With DFT (r2SCAN), we obtain for FeV2InN (iron vanadium indium nitride) [P4/mmm, no. 123] (fixed FeCo2InN cell) a bulk modulus of 280 GPa.

Calculations on K2Mg2SbBi [I-4m2, no. 119] with DFT (r2SCAN) (remark: doubtful: two programs disagree under PBEsol) yield a hole mass (harmonic mean over directions) of 0.326 m_e.

With optB88-vdW, we obtain for Pb2SnZnTe4 (lead tin zinc telluride) [P4/mmm, no. 123] (P = 8 GPa) a density of states within about 0.2 eV of the Fermi level of 0.221 states/eV per atom.

Calculations on AgCu [P4/mmm] (-1% uniaxial strain along [100]) with DFT (r2SCAN) yield a lattice constant c of 3.702 Å, a density of 9.879 g/cm³, a mean distance to the nearest neighbour of 2.705 Å, a shortest distance from Cu to its first shell of neighbours of 2.705 Å, a longest distance from Cu to its first shell of neighbours of 2.798 Å and a mean transverse strain of 0.430 %. Measurements on unstrained AgCu (amorphous) find a density of 9.75 g/cm³ (metallic glass).

With DFT (r2SCAN), we obtain for TiS (titanium monosulfide) [P-6m2, no. 187] (+1.6% (11-20) biaxial strain) a volume of 15 Å³/atom. Measurements on unstrained TiS (R-3m) find a volume of 14.86 Å³/atom (diffraction).

Calculations on the Ti-Ga compound Ti3Ga2 [P4/mbm, no. 127] with PET-OMAD-S (machine-learned potential) yield an elastic constant C44 of 99.68 GPa, a Poisson's ratio (Hill average) of 0.245, a longitudinal speed of sound in a polycrystal of 6.060 km/s, a transverse speed of sound in a polycrystal of 3.523 km/s and an elastic Debye temperature of 462.2 K.

With rev-vdW-DF2, we obtain for Cl [Cmce] (at 1.5 GPa) (remark: doubtful) a hole mass (harmonic mean over directions) of 3.211 m_e.

Calculations on Pb3Cd3S2Te4 [P4mm, no. 99] with DFT (r2SCAN) yield a volume of 29 Å³/atom.

With PET-OMat-S (machine-learned potential), we obtain for La3PbB (lanthanum lead boride) [Pm-3m, no. 221] a shear modulus (Hill average) of 27.50 GPa, a Young's modulus (Hill average) of 68.87 GPa, an elastic constant C11 of 85.39 GPa, an elastic constant C12 of 26.82 GPa, an elastic constant C44 of 26.37 GPa and a Poisson's ratio (Hill average) of 0.252.

Calculations on Ca6HfS8 (calcium hafnium sulfide) [Fm-3m, no. 225] (ε = +3% along [111], all other strain components zero) with WC yield a calculated band gap of 2.1 eV.

Calculations on Mo4MnGaSe8 [F-43m] (-3% biaxial strain in the (111) plane, other dimensions held) with hybrid DFT (HSE06) yield a largest spin moment on one atom of 3.401 μB.

Calculations on the Sc-Rh-Au-Sn compound ScRhAuSn [I-4m2, no. 119] with RPA@r²SCAN yield a formation energy of -0.7 eV/atom.

Calculations on CsRbP2O5 [P1, no. 1] with MS-PBEl (remark: doubtful) yield an electron effective mass of 3.61 m_e.

Calculations on SO2 [Fm-3m] with vdW-DF3-opt2 yield an energy relative to the Aea2 structure of 1397 meV/atom.

With DFT (r2SCAN), we obtain for Pb3STeSe [C2/m, no. 12] (+1.2% (100) biaxial strain) an electron effective mass of 0.16 m_e.

Calculations on Li2MoTe4 (lithium molybdenum telluride) [I-42m, no. 121] (P = 1 GPa) with evGW@r²SCAN yield a calculated smallest direct gap of 1.699 eV.

With HSE06+D3, we obtain for ZrSn2PtSe8 [P2/m] a shortest distance from Se to its first shell of neighbours of 2.491 Å and a longest distance from Se to its first shell of neighbours of 2.718 Å.

With DFT (r2SCAN), we obtain for YScSb (yttrium scandium antimonide) [P4/nmm, no. 129] a bulk modulus of 74 GPa.

With MACE-MPA-0 (machine-learned potential), we obtain for Au4Ag4Si (gold silver silicide) [I4/mmm, no. 139] (remark: doubtful: it relaxed to a cell whose proportions differ from the given one's by over 8%) a volume of 18 Å³/atom.

Calculations on the Y-Ir-Zn compound Y2IrZn [P4/mmm, no. 123] with r²SCAN+rVV10 yield a density of states within about 0.2 eV of the Fermi level of 0.592 states/eV per atom.

With DFT (r2SCAN), we obtain for K2MgZrSe3S [C2/m, no. 12] (44% unlike-species pairs, C2/m ordering) an energy relative to the Pm order of 7.867 meV/atom.

Calculations on NaGeP [P63mc, no. 186] with GW (G₀W₀@HSE06) yield a calculated band gap of 1.5 eV.

Calculations on the Ni-Rh-Al compound NiRhAl2 [Imm2, no. 44] (fixed NiAgAl2 cell) with MS-PBEl yield a calculated band gap of 0.0 eV.

With hybrid DFT (HSE06), we obtain for the Ag-Ni compound Ag8Ni [I4/mmm, no. 139] (-1.5% (001) biaxial strain) a volume of 17 Å³/atom.